According to revPBE, L12 lanthanum tristannide (remark: doubtful) has an electronic density of states near the Fermi level (within about 0.2 eV) of 0.580 states/eV per atom and a mean Fermi speed of 6.320 10⁵ m/s. At the HSE06+D4 level, Hg2ZnS2Se (P3m1) shows a calculated E_g (direct) of 0.430 eV. At the MACE-MPA-0+D3(BJ) (machine-learned potential) level, a 2D sheet of orthorhombic ZnTiO2Cl2 (No. 25) (3L) shows a cleavage energy of 0.19 J/m2. According to r2SCAN meta-GGA, fcc gold has a V/N of 17.5 Å³/atom. Experimentally, Au (Fm-3m) has a volume of 16.88 Å³/atom (293 K, diffraction). At the DFT (PBE) level, the Va(Zr)^{×} defect in tetragonal hafnium zirconium oxide (Hf3ZrO8) (No. 111) (48 atoms/cell) shows a calculated widest DOS gap near the Fermi level E_F of 3.581 eV and a calculated energy gap between occupied and unoccupied states of 3.581 eV. At the DFT (PBEsol) level, the (100) surface of Sr2Pt2Cd (Immm) (9.1 Å film) shows an average nearest-neighbor distance of 2.789 Å, a film thickness measured between the outermost atomic centers of 7.071 Å and a shortest interatomic distance d_min of 2.593 Å. At the MACE-MPA-0 (machine-learned potential) level, monoclinic tungsten molybdenum silicide (W2MoSi6) (No. 12) shows a V/N of 13.5 Å³/atom. According to PBE+D3(BJ), V substituting for Ta in TaWS3Se (P3m1) (1 in 4) has an electronic density of states near the Fermi level (within about 0.4 eV) of 0.339 states/eV per atom, a spin polarisation of the electronic states near the Fermi level of -7.53 %, a total magnetic moment per cell of 1.377 μB and a largest local spin magnetic moment μ_spin of 0.833 μB. At the DFT (PBE) level, the (100) surface of HfNiSi2 (Pmn21) (3.9 Å film) shows a work function φ of 4.42 eV. According to DFT (PBEsol), monoclinic lanthanum lutetium yttrium oxide (LaLu2YO6) (No. 6) (remark: doubtful) has an orientationally averaged effective hole mass (harmonic average) of 1.075 mₑ. According to DFT (PBE), a (100)-oriented surface of monoclinic tin platinum telluride (SnPtTe4) (No. 12) (21.9 Å thick) has an electronic density of states near the Fermi level (within about 0.2 eV) of 0.392 states/eV per atom. At the PBE+D3(BJ) level, the Sn(Au)^{×} defect in monoclinic AuCu3Sn4 intermetallic (No. 5) (32-atom cell, μ_i = μ_i(pure element)) (remark: doubtful: it includes the strain energy of another functional's geometry) shows an E_f of 1.74 eV. According to DFT-LDA, delafossite LaCuO2(11-20) (No. 166) (3.9 Å thick) has an electron affinity χ of 2.04 eV. According to MACE-MPA-0 (machine-learned potential), Ti4Pt4SnPb3 (P-43m) has a transverse acoustic velocity v_T in polycrystalline form of 1.827 km/s and a θ_D from elastic constants of 221.9 K. According to r2SCAN meta-GGA, orthorhombic Ge2N2O(110) (No. 36) (14.8 Å thick) has an electron affinity χ of 4.23 eV. According to r2SCAN+D3(BJ), monoclinic W2MoS3Se3 (No. 8) has an E_form of -0.82 eV/atom.